Calculated properties

Crystal  Case  experiment  Method  Electron work function [eV]
1T'-molybdenum(IV) telluride  2D sheet, 2-layer  MoTe2 (1T' (monoclinic), P21/m): work function 4.5 eV (film, UPS)  rev-vdW-DF2  4.71